First-principles data

crystal  symmetry  method  computed electronic band gap [eV]  measured
monoclinic YCdO$_2$Cl  P2/m  r2SCAN+U  2.9  -
tetragonal RbAuO  I4/mmm  HSE06  2.8  -
tetragonal manganese silicon nitride  I$\bar{4}$2d  r2SCAN  2.0  MnSiN2 (Pna21): band gap = 3.5 eV (powder, diffuse reflectance)
rhombohedral Sn$_3$Ir$_2$S$_3$  R$\bar{3}$  HSE06  0.3  -